With DFT (r2SCAN), we obtain for B2 CoGa in Pm-3m, #221 (remark: without LO-TO splitting) a highest phonon wavenumber at q = 0 (without LO–TO splitting) of 245 cm^-1. With WC, we obtain for PdAuInSb in P3m1 a formation energy of -0.27 eV/atom. Calculations on orthorhombic ordered Sn0.5Si0.5O2 in Cmmm, #65 with DFT (PBEsol) yield an a-axis length of 6.271 Å, a unit-cell edge length b of 6.433 Å, a lattice parameter c of 2.955 Å, a D_calc of 5.873 g/cm³ and a mean nearest-neighbour distance of 1.836 Å. When unstrained YB2 (P6/mmm) is measured, the resistivity is 39 μΩ cm (298 K). Calculations on AlB2-type yttrium diboride (-1.2% biaxial strain in the (0001) plane) with DFT (r2SCAN) yield a room-temperature resistivity of 13.7 μΩ cm. With DFT (PBEsol), we obtain for tetragonal BGaP2 in P-4m2, #115 an elastic constant C33 of 228.1 GPa, an elastic constant C44 of 100.5 GPa, a Hill-averaged Poisson ratio of 0.211, an empirically estimated Vickers hardness of 12.67 GPa, a longitudinal sound speed in the polycrystalline material of 7.739 km s⁻¹ and an isotropic aggregate VS of 4.684 km s⁻¹. With DFT (PBEsol), we obtain for magnesium metagermanate ilmenite a harmonic mean of the directional hole effective masses of 1.960 m0, a shear modulus (VRH average) of 99.77 GPa, a polycrystalline Young's modulus (Hill) of 252.2 GPa, an elastic constant C11 of 357.1 GPa and an elastic constant C12 of 138.1 GPa. With DFT (PBEsol), we obtain for trigonal Pt2Al3 in P-3m1, #164 (at 10 GPa) a room-temperature resistivity of 5.3 μΩ cm. Calculations on L12 AuAg3 with DFT (PBEsol) (remark: doubtful) yield a D_calc of 12.96 g/cm³. In the lab, SnCu (P63/mmc) shows a volume of 19.33 Å³/atom (diffraction). With DFT (r2SCAN), we obtain for NiAs-type SnCu in P63/mmc an atomic volume of 18.6 Å3/atom. With MACE-MPA-0 (machine-learned potential), we obtain for cubic copper(I) antimonide (Cu3Sb) in Fm-3m, #225 an atomic volume of 15.2 Å3/atom. In experiments on Ir (Fm-3m), the product of resistivity and mean free path is 3.8 10⁻¹⁶ Ω m² (film, 295 K, by Fuchs' model, Fuchs-Sondheimer fit of resistivity against thickness). Calculations on iridium (Ir) (-3% biaxial strain in the (001) plane) with DFT (PBE) yield a density of states N(E) averaged over approximately EF ± 0.2 eV of 0.861 states/eV per atom, an average Fermi velocity of 8.340 10⁵ m/s, a direction-averaged Drude plasma frequency of 11.15 eV, an unscreened plasma energy in the basal plane of 11.00 eV, a c-axis unscreened plasma energy of 11.45 eV and an orientation-averaged ρλ product of 3.555 10⁻¹⁶ Ω m². Calculations on trigonal ordered Ga0.5Al0.5N in P3m1, #156 with DFT (PBEsol) (remark: without LO-TO splitting) yield a highest phonon wavenumber at q = 0 (without LO–TO splitting) of 700 cm^-1. Calculations on tetragonal ordered InP0.75Sb0.25 in I-42m, #121 with GFN1-xTB (tight binding) (remark: without LO-TO splitting) yield a highest phonon wavenumber at q = 0 (without LO–TO splitting) of 337 cm^-1. Calculations on trigonal AlB2N2P in P3m1, #156 with DFT (PBEsol) yield an elastic constant C44 of 85.45 GPa, a Hill-averaged Poisson ratio of 0.278, a longitudinal sound speed in the polycrystalline material of 10.43 km s⁻¹, an isotropic aggregate VS of 5.788 km s⁻¹ and an elastic Debye temperature θD of 906.2 K. Calculations on trigonal HfSiC2 in P3m1, #156 (+3% uniaxial strain along [1-100], other dimensions held) with DFT (LDA) (remark: doubtful) yield a harmonic mean of the directional hole effective masses of 1.703 m0. Calculations on tetragonal AlBN2 in P-4m2, #115 (+1.5% biaxial strain in the (001) plane) with HSE06@PBE yield a calculated direct gap Eg,dir of 4.325 eV.